Simulation summary

Formula	Space group	observed	Theory	Remark	Formation energy [eV/atom]
GaAl₂As₃	No. 119	-	DFT-PBE	doubtful: it includes the strain energy of another functional's geometry	-0.43
Ca₂SbCl	No. 156	-	PBE+D3	doubtful: it includes the strain energy of another functional's geometry	-1.53
C49 TiSi2	Cmcm	TiSi2 (Fddd): formation enthalpy -170.9 kJ/mol (powder, high-temperature calorimetry)	DFT-PBE	doubtful: it includes the strain energy of another functional's geometry	-0.55
TiNbN₂	No. 141	-	PET-OMat-S (machine-learned potential)	-	-1.35
Ge3SnSi2N8	Pm	-	PET-MAD-S 1.6 (machine-learned potential)	-	-0.42
Ga₂InSb₃	No. 156	-	DFT-PBEsol	-	-0.10
Li2Ag2Sn2Sb3As	Fmm2	-	DFT-PBE	-	-0.16
RuCoIrNiSi₈	No. 25	-	DFT-PBE	doubtful: it includes the strain energy of another functional's geometry	-0.39